Q: What does PBE+D3(BJ) give for Ca2F6Sr in Immm?
A: The computed lowest direct band-gap energy E_dir is 7.070 eV.

Q: What does HSE06@PBE give for a 2D slab of GaInS2 in P63mc (number of layers: 1)?
A: The computed lowest direct band-gap energy E_dir is 2.947 eV.

Q: What does HSE06@PBE give for a 2D slab of PtS2Se2Sn in P2/m (number of layers: 1)?
A: The computed lowest direct band-gap energy E_dir is 1.768 eV.

Task: estimate the HSE06@PBE result for the (001) surface of B1 yttrium(III) nitride (thickness t = 9.7 Å).
Answer: computed lowest direct band-gap energy E_dir 1.409 eV
Measurements on bulk YN (Fm-3m) find a smallest direct gap of 1.45 eV (powder, optical absorption edge).

Task: estimate the DFT (LDA) result for the (010) surface of S3Sb4Te3 in C2/m (thickness t = 8.2 Å).
Answer: computed lowest direct band-gap energy E_dir 0.815 eV

Q: What does GLLB-SC give for the (010) surface of BaClSb in Cc (thickness t = 5.3 Å) (remark: doubtful: the cells may differ in a second way, such as a distortion that only some of them made, so their differences needn't come from the stated change)?
A: The computed lowest direct band-gap energy E_dir is 0.396 eV.

Q: What does HSEsol give for the (010) surface of magnesium metavanadate in C2/m (thickness t = 6.9 Å)?
A: The computed lowest direct band-gap energy E_dir is 4.294 eV.

Q: What does DFT-PBE give for the (110) surface of zinc-blende SnC in F-43m (9.0 Å film, hydrogen-capped)?
A: The computed lowest direct band-gap energy E_dir is 1.714 eV.

Q: What does DFT-HSE06 give for the (11-20) surface of BrKO3 in R3m (thickness t = 15.1 Å)?
A: The computed lowest direct band-gap energy E_dir is 5.639 eV.

Q: What does HSEsol give for MgO2Zn in R-3m?
A: The computed lowest direct band-gap energy E_dir is 4.005 eV.
Experimentally, MgO2Zn (alloy, P63mc) has a band gap of 4.5 eV (film).

Q: What does HSE06@PBE give for the (100) surface of perovskite barium zirconium trisulfide (thickness t = 10.6 Å)?
A: The computed lowest direct band-gap energy E_dir is 2.105 eV.
Measurements on bulk BaZrS3 (distorted perovskite, Pnma) find a band gap of 1.83 eV (powder, diffuse reflectance and transmittance).

Q: What does HSE06@PBE give for a slab cut parallel to the (0001) plane of trisilicon tetranitride (thickness ≈ 7 Å, Sb substituted for the outermost N)?
A: The computed lowest direct band-gap energy E_dir is 2.385 eV.

Task: estimate the HSE06@PBE result for the (010) surface of AlBN2 in Cm (6.8 Å film).
Answer: computed lowest direct band-gap energy E_dir 3.070 eV

Task: estimate the HSE06@PBE result for monoclinic zinc tungsten oxide.
Answer: computed lowest direct band-gap energy E_dir 4.768 eV

Task: estimate the DFT-HSE06 result for the (010) surface of KHS in P21/m (12.2 Å film).
Answer: computed lowest direct band-gap energy E_dir 4.220 eV

Task: estimate the DFT (LDA) result for a sheet of Ge2TeSe in Pmc21 (3 layers).
Answer: computed lowest direct band-gap energy E_dir 0.442 eV

Task: estimate the PBE+D3(BJ) result for a 2D slab of Bi2SeTe2 in R-3m (number of layers: 1).
Answer: computed lowest direct band-gap energy E_dir 1.240 eV
As measured, Bi2SeTe2 (R-3m) has a band gap of 0.3 eV (n-type).

Q: What does PBE+D3(BJ) give for a 2D slab of Pt2SSe5Sn in Cm (number of layers: 1)?
A: The computed lowest direct band-gap energy E_dir is 1.269 eV.

Task: estimate the PBE+D3 result for a sheet of Sn4SSe7 in Pm (1 layer).
Answer: computed lowest direct band-gap energy E_dir 0.851 eV

Q: What does r²SCAN+D3(BJ) give for a 2D slab of S4SnZr in P2/m (2 monolayers)?
A: The computed lowest direct band-gap energy E_dir is 1.246 eV.

Q: What does DFT-PBEsol give for the (11-20) surface of In2CS in P3m1 (5.7 Å film)?
A: The computed lowest direct band-gap energy E_dir is 0.210 eV.

Q: What does DFT-PBEsol give for the (001) surface of CdBiS2Cl in Pnma (12.5 Å film)?
A: The computed lowest direct band-gap energy E_dir is 0.988 eV.

Q: What does DFT-PBEsol give for the (111) surface of vacancy-ordered double perovskite cesium hexachlorotellurate(IV) in Fm-3m (thickness t = 6.0 Å)?
A: The computed lowest direct band-gap energy E_dir is 2.980 eV.

Task: estimate the HSE06@PBE result for the (001) surface of magnesium metasilicate perovskite (thickness t = 9.5 Å).
Answer: computed lowest direct band-gap energy E_dir 5.472 eV
In experiments on bulk MgSiO3 (enstatite, Pbca), the band gap is 8.8 eV (300 K, normal-incidence specular reflectance).